According to perturbation theory (r2SCAN), Sr2ZnGe2O7 (space group P-421m) has an ion-clamped dielectric constant passed to AMSET of 3.1. At the DFT (r2SCAN) level, Mg2SnGeN4 (space group Pc) shows a bulk modulus B of 146 GPa. According to DFT (r2SCAN), La$_2$Zr$_2$O$_7$ (space group C2/m, monoclinic) has a volume of 18.2 Å³ per atom. As measured, La2Zr2O7 (Fd-3m) has a volume of 14.26 Å³/atom (diffraction). According to DFT (r2SCAN), the (131) surface of Co3Ga2Ge (space group Cmmm) has a surface formation energy of 1.34 J/m2.